r2SCAN meta-GGA gives L12 Au3Pt [Pm-3m, No. 221] (-0.5% uniaxial strain parallel to [111]) an energy relative to the unstrained cell of 0.144 meV/atom and a uniaxial stress, positive in tension of -0.479 GPa.
PW91 gives tetragonal NiFeVSi [I-4m2, No. 119] a density of states within about 0.4 eV of the Fermi level of 0.999 states/eV per atom and a largest spin moment on one atom of 1.159 μB.
PET-OMat-S (machine-learned potential) gives orthorhombic VZrN2 [Pmmn, No. 59] a formation energy of -1.33 eV/atom.
HSE06@PBE gives tetragonal Al2PAs [P-4m2, No. 115] (in the Ga2PAs lattice) a computed band gap of 1.85 eV.
DFT (PBEsol) predicts that anatase-type ZrO2 [I41/amd, No. 141] has a volume of 14.1 Å³/atom. When ZrO2 (P21/c) is measured, the volume is 11.88 Å³/atom (diffraction).
SevenNet-l3i5 (machine-learned potential) gives orthorhombic GaAgSTe [Fmmm, No. 69] (external pressure of 1 GPa) a volume of 22.3 Å³/atom.
DFT-LDA predicts that MgSnGe2O4 [I4mm] (at 0.5 GPa) has a computed smallest direct gap of 1.395 eV.
DFT (PBE) gives hexagonal MgLa4OS6 [P63mc, No. 186] (+2% uniaxial strain parallel to [0001]) a computed smallest direct gap of 2.799 eV.
DFT-LDA gives 1T-TiTe2 a density of states within about 0.2 eV of the Fermi level of 0.467 states/eV per atom and a mean Fermi velocity of 4.661 10⁵ m/s.
DFT (PBEsol) gives rock-salt FeO (ε_biax = -1% in the (001) plane) a mean Fermi velocity of 3.128 10⁵ m/s, a spin polarisation near the Fermi level of -86.51 %, a largest spin moment on one atom of 3.599 μB, an energy relative to the unstrained cell of 2.076 meV/atom and a mean in-plane stress, positive in tension of -3.324 GPa. Experimentally, FeO (Fm-3m) has an ordered moment of 4.03 μB (for Fe, for the composition Fe₀.₉₉O, at 8 K, by neutron diffraction, on a powder).
DFT (PBE) predicts that β-Ge3N4 [P63/m, No. 176] (starting from the P63 structure) (remark: doubtful: it includes the strain energy of another functional's geometry) has an energy relative to the P31c structure of 2.46 meV/atom.
DFT (PBEsol) predicts that tetragonal Al5RuW2 [P4/mmm, No. 123] (+1.12% [100]/[001] shear strain) has a density of states within about 0.2 eV of the Fermi level of 0.558 states/eV per atom and a shear stress of 1.115 GPa.